Computed values

HSE run on ZnMg₃Se₄ (I4̄2m, tetragonal) finished: calculated smallest direct gap = 3.259 eV, hole mass (harmonic mean over directions) = 0.467 m_e
PET-MAD-S 1.6 (machine-learned potential) run on Ga₂Ag₂STe₃ (C2, monoclinic), at a pressure of 1.5 GPa finished: volume = 27.2 Å³ per atom
r²SCAN run on TaVIr10 (C2/m) finished: calculated band gap = 0.00 eV
GGA-PBEsol run on CdTe₅ (P2/m, monoclinic) finished: energy of formation = -0.07 eV per atom
rVV10 run on HP1-SiS2 (P21/c), at 8 GPa finished: lowest optical phonon at the zone centre (negative if imaginary) = 101.8 cm⁻¹
r²SCAN run on AlRh₂Ta (Fm3̄m, cubic) finished: energy of formation = -0.74 eV per atom
PBEsol on HSE06 bands + spin-orbit coupling run on rock salt calcium selenide (Fm3̄m, cubic), +1% axial strain in the [111] direction finished: electron mobility at 300 K (mean over directions) = 68.18 cm²/(V s), electron mobility at 300 K (along the stress) = 68.54 cm²/(V s), electron mobility at 300 K (across the stress, on average) = 68.00 cm²/(V s), hole mobility at 300 K (mean over directions) = 40.24 cm²/(V s), hole mobility at 300 K (along the stress) = 32.40 cm²/(V s), hole mobility at 300 K (across the stress, on average) = 44.16 cm²/(V s)
r2SCAN+D4 run on MgCa₂O₃ (Immm, orthorhombic), at a pressure of 1.5 GPa finished: calculated band gap = 4.76 eV
TASK run on Cd2Zn3Te5 (R3m) finished: hole mass (harmonic mean over directions) = 0.361 m_e
MACE-MPA-0 (machine-learned potential) run on Ta2TiW3 (Cmmm) finished: bulk modulus = 245 GPa
PET-OMat-S (machine-learned potential) run on Mo₂YLaB₂N₂ (P4mm, tetragonal) finished: elastic constant C44 = 83.56 GPa, Poisson's ratio (Hill average) = 0.308
PET-OMat-S (machine-learned potential) run on InAu₂PdCo (P3m1, trigonal) (remark: not the ground state; without LO-TO splitting) finished: top optical phonon = 200 cm⁻¹
r²SCAN run on CdSc₂Mg (P4/mmm, tetragonal), same cell size and shape as MgSc₂In finished: density of states within about 0.2 eV of the Fermi level = 0.911 states/eV per atom, mean Fermi velocity = 3.535 10⁵ m/s, Drude plasma energy (mean over directions) = 4.216 eV, Drude plasma energy (in the basal plane) = 4.294 eV, Drude plasma energy (along c) = 4.056 eV, resistivity times mean free path, ρλ (mean over directions) = 13.01 10⁻¹⁶ Ω m²
HSE run on NaSe (P63/mmc) finished: energy of formation = -0.93 eV per atom [observed: formation enthalpy = -193.9 kJ/mol (reaction calorimetry in liquid ammonia)]
GGA-PBEsol run on ZnAuHfMg (F4̄3m, cubic) finished: elastic constant C44 = 72.04 GPa, Poisson's ratio (Hill average) = 0.324, longitudinal speed of sound in a polycrystal = 4.026 km/s, transverse speed of sound in a polycrystal = 2.054 km/s, elastic Debye temperature = 264.4 K
CAM-B3LYP run on GaYN₂ (P4̄m2, tetragonal) finished: calculated band gap = 4.60 eV
rVV10 run on BiSb₃S₆ (Pm, monoclinic) finished: bulk modulus = 29 GPa
GAM run on In₄NAs₃ (Pmm2, orthorhombic) finished: volume = 26.8 Å³ per atom
SevenNet-0 (machine-learned potential) run on delafossite CuAlO2 (R-3m) (remark: without LO-TO splitting) finished: top optical phonon = 686 cm⁻¹ [observed: highest zone-centre phonon = 773 cm⁻¹ (delafossite 3R, powder, 300 K, Raman spectroscopy)]
HSE12 run on OsGaCl6 (R-3m) (remark: not the ground state) finished: net moment = 0.00 μB per atom
SevenNet-l3i5+D3(BJ) (machine-learned potential) run on Al₂Cd₂Se₅ (P3̄m1, trigonal), same cell size and shape as Mg₂Al₂Se₅ finished: lowest optical phonon at the zone centre (negative if imaginary) = 30.40 cm⁻¹
GW (G0W0 from PBE) run on InSc₃N₄ (I4/mmm, tetragonal), at a pressure of 3 GPa finished: calculated band gap = 1.64 eV
r²SCAN run on Cs2Te (Pnma) finished: mean electronic relative permittivity = 3.792, long-wavelength refractive index (mean over directions) = 1.947
DFT-LDA run on VGa (Cmcm), on the lattice of TaGa finished: calculated band gap = 0.00 eV [observed: unstrained VGa (phase not stated): band gap = 0 eV (a metal, no gap)]
optB86b-vdW run on WTiO4 (Imm2) finished: density of states within about 0.2 eV of the Fermi level = 0.300 states/eV per atom
BEEF-vdW run on Au₂IrMg₃ (P4/mmm, tetragonal) finished: density of states within about 0.2 eV of the Fermi level = 0.294 states/eV per atom
DFT-LDA run on PtHfSSe₃ (P3m1, trigonal) finished: density of states within about 0.2 eV of the Fermi level = 0.151 states/eV per atom
DFT-LDA run on Pd2InHf (Cmmm) finished: density of states within about 0.4 eV of the Fermi level = 0.507 states/eV per atom
r²SCAN run on In₂PBi (I4̄2d, tetragonal) (remark: without LO-TO splitting) finished: top optical phonon = 300 cm⁻¹
GGA-PBEsol run on RbKTe (F4̄3m, cubic) finished: static permittivity = 6.1
HSE run on Zr4FeNi (I422) finished: volume = 18.6 Å³ per atom
GGA-PBEsol run on Al₂In₂Sb₃As (R3m, rhombohedral) finished: elastic constant C44 = 22.21 GPa, Poisson's ratio (Hill average) = 0.290, Vickers hardness (empirical estimate) = 3.744 GPa, longitudinal speed of sound in a polycrystal = 4.109 km/s, transverse speed of sound in a polycrystal = 2.235 km/s, elastic Debye temperature = 238.2 K